DFT results

MgO (Fm-3m) (+2.4% biaxial strain in the (111) plane, other dimensions held) was studied in RPBE, where its strain energy per atom equals 12.48 meV/atom and its mean biaxial stress (tension positive) equals 7.929 GPa.
Sb$_2$Ga$_2$P$_3$As (Pm, no. 6) was studied in r2SCAN, where its heat of formation equals -0.08 eV/atom.
Within PBE, ZnGePAs (I2$_1$2$_1$2$_1$, no. 24) (under uniaxial strain of +1% in the [010] direction) is found to have a distance from Ge to its farthest first-shell neighbor of 2.462 Å and a ⟨ε$_⊥$⟩ of -0.301 %.
Within PBEsol, ZrSi2O6 (C222) (at 8 GPa) is found to have an a-axis lattice constant of 5.089 Å, a length of lattice vector b of 9.452 Å, a c-axis lattice parameter of 5.907 Å, a ρ$_{calc}$ of 2.845 g/cm3, a nearest-neighbor distance averaged over all atoms of 1.635 Å and a shortest bond length from Zr to its first coordination sphere of 1.924 Å.
When GeSe (Pnma) is measured, the volume is 22.91 Å³/atom (diffraction). Within r2SCAN, rock-salt GeSe is found to have an atomic volume of 22.1 Å³/atom.
Mg$_2$Zn$_3$O$_5$ (Cm, no. 8) (-1% equibiaxial strain in (001)) was studied in AM05 (remark: doubtful), where its hole conductivity effective mass (directional harmonic mean) equals 0.749 m0.
NaBiF2Br2 (P4mm) (+2% biaxial strain in the (001) plane, other dimensions held) was studied in PBE, where its nearest-neighbor distance averaged over all atoms equals 2.684 Å, its shortest bond length from Na to its first coordination sphere equals 2.543 Å and its distance from Na to its farthest first-shell neighbor equals 2.543 Å.
PtAu (P$\bar{6}$m2, no. 187) (+1.5% equibiaxial strain in (0001)) was studied in PBEsol (remark: doubtful), where its DOS within ~0.2 eV of E$_F$ equals 0.562 states/eV per atom and its strain energy per atom equals 7.651 meV/atom.
CrVTe$_4$ (P2/m, no. 10) was studied in LDA (remark: doubtful: it includes the strain energy of another functional's geometry), where its heat of formation equals -0.15 eV/atom.
CaCoNiP$_2$ (I$\bar{4}$m2, no. 119) (under uniaxial strain of +2.4% in the [001] direction) was studied in PBEsol, where its total magnetic moment per atom equals 0.17 μB/atom.
NiBrI (R3m) (+3% biaxial strain in the (0001) plane) was studied in PBE+D3(BJ), where its a-axis lattice constant equals 3.897 Å, its c-axis lattice parameter equals 17.93 Å, its ρ$_{calc}$ equals 5.607 g/cm3, its nearest-neighbor distance averaged over all atoms equals 2.646 Å, its shortest bond length from I to its first coordination sphere equals 2.692 Å and its distance from I to its farthest first-shell neighbor equals 2.692 Å.
Within PET-OMAD-S (machine-learned potential), Sc$_2$AlBN$_4$ (P3m1, no. 156) (under 8 GPa) is found to have an atomic volume of 10.8 Å³/atom.
Within MACE-MPA-0 (machine-learned potential), PbHgSSe (P3m1, no. 156) is found to have an atomic volume of 33.2 Å³/atom.
Within MACE-MPA-0 (machine-learned potential), Cu$_2$ScAlO$_4$ (P2/m, no. 10) is found to have an atomic volume of 11.7 Å³/atom.
Within MACE-MPA-0 (machine-learned potential), SnSrTi$_2$O$_6$ (P4mm, no. 99) (remark: doubtful: it relaxed to a cell whose proportions differ from the given one's by over 8%; without LO-TO splitting) is found to have an ω$_{max}$(Γ) of 851 1/cm.
Within PBEsol, CoAgGe$_2$ (Pmn2$_1$, no. 31) is found to have an atomic volume of 15.2 Å³/atom.
Cd$_2$SeTe (R3m, no. 160) was studied in r2SCAN, where its atomic volume equals 32.0 Å³/atom.
Within PBE+SOC, LaAlInN$_3$ (P3m1, no. 156) is found to have a hole conductivity effective mass (directional harmonic mean) of 0.673 m0.
As measured, MgS (Fm-3m) has a volume of 17.61 Å³/atom (diffraction). Within r2SCAN, B4 MgS is found to have an atomic volume of 22.6 Å³/atom.
LaLuO$_3$ (P3m1, no. 156) (under 4 GPa) was studied in PBE, where its lowest optical phonon frequency at Γ (imaginary shown as negative) equals 99.49 1/cm and its average ε$_∞$ equals 4.538.
In the lab, TiN (Fm-3m) shows a volume of 9.51 Å³/atom (diffraction). Within PBEsol, TiN is found to have an atomic volume of 9.3 Å³/atom.
Within PET-OMat-S (machine-learned potential), KMgSb (P4/nmm, no. 129) (-3% equibiaxial strain in (001)) (remark: without LO-TO splitting) is found to have an ω$_{max}$(Γ) of 268 1/cm.
berndtite (SnS$_2$) (P$\bar{3}$m1, no. 164) was studied in LDA, where its electron band mass equals 0.37 m0.
SnSi$_2$ (Fm$\bar{3}$m, no. 225) was studied in LDA, where its DOS within ~0.2 eV of E$_F$ equals 0.584 states/eV per atom and its mean Fermi velocity ⟨v$_F$⟩ equals 11.02 10⁵ m/s.
Within PBEsol, spinel MgAl$_2$S$_4$ (-0.5% equibiaxial strain in (001)) is found to have a strain energy per atom of 0.287 meV/atom and a mean biaxial stress (tension positive) of -0.429 GPa.
Within PBE, Li3Cl2Br (P-6m2) is found to have an atomic volume of 18.7 Å³/atom.
Within r2SCAN, SnSiO$_4$ (F$\bar{4}$3m, no. 216) is found to have a ρ$_{calc}$ of 2.620 g/cm3, a nearest-neighbor distance averaged over all atoms of 1.658 Å, an a-axis lattice constant of 8.115 Å and a ⟨d⟩ from the Sn site to its 4 NNs of 1.905 Å.
Ag$_2$I$_3$ (R$\bar{3}$c, no. 167) was studied in PBEsol, where its DOS within ~0.2 eV of E$_F$ equals 1.133 states/eV per atom.
Within PBE+D3, hcp Mg (P63/mmc) is found to have a lowest optical phonon frequency at Γ (imaginary shown as negative) of 124.5 1/cm.
FeMn2Ni (P4/mmm) was studied in PBE (remark: not the ground state; doubtful), where its heat of formation equals 0.03 eV/atom.
ReMoS$_3$Se (P3m1, no. 156) was studied in PBE+D3(BJ), where its heat of formation equals -0.62 eV/atom.
delta′-NbN was studied in PBE, where its lowest optical phonon frequency at Γ (imaginary shown as negative) equals 167.1 1/cm.